## rhombohedral HgSiF6 (mercuric fluorosilicate) in R-3
HSE06 hybrid DFT results
calculated band gap: 5.25 eV

## triclinic ClSeZr in P-1
HSE06 hybrid DFT results
calculated band gap: 0.00 eV

## orthorhombic Na5O4Tl in P21212
HSE06 hybrid DFT results
calculated band gap: 2.30 eV

## orthorhombic KCaCl3 (potassium calcium chloride) in Cmcm
HSE06 hybrid DFT results
calculated band gap: 6.84 eV

## triclinic Na6Si2O7 (sodium pyrosilicate) in P-1
HSE06 hybrid DFT results
calculated band gap: 5.27 eV

## tetragonal Cu2FeS4 in P-42m
GGA-PBE results
calculated band gap: 0.17 eV

## rhombohedral Bi2Po2Te in R-3m
HSE06 hybrid DFT results
calculated band gap: 0.41 eV

## CaSiN2 in Pna21
HSE06 hybrid DFT results
calculated band gap: 4.81 eV
measured: CaSiN2 (Pbca): optical gap = 4.5 eV (at an unstated temperature, by diffuse reflectance)

## monoclinic Al7Cr6Cu7Se20 in C2
HSE06+D3 results
calculated band gap: 0.84 eV

## SnO2 in Cmmm
HSE06 hybrid DFT results
calculated band gap: 0.00 eV
measured: SnO2 (P42/mnm): band gap = 3.5 eV (n-type electrode)

## Be2SiO4 in I-42d
HSE06 hybrid DFT results
calculated band gap: 8.05 eV
measured: Be2SiO4 (R-3): band gap = 8.5 eV (single crystal, 300 K, estimate from VUV reflection and luminescence excitation spectra)

## orthorhombic FeOBr (iron(III) oxybromide) in I212121
GGA-PBE results
calculated band gap: 0.96 eV

## orthorhombic BaO (barium monoxide) in Cmcm
HSE06 hybrid DFT results
calculated band gap: 3.37 eV
measured: BaO (rocksalt, Fm-3m): band gap = 4.0 eV

## tetragonal CuFeMnTe4Tl2 in P4222
r2SCAN+rVV10 results
calculated band gap: 0.12 eV

## KCuHgS2 in I-4m2
r2SCAN meta-GGA results
calculated band gap: 0.62 eV

## orthorhombic Mg3O4Zn in Cmmm
r2SCANh results
calculated band gap: 5.23 eV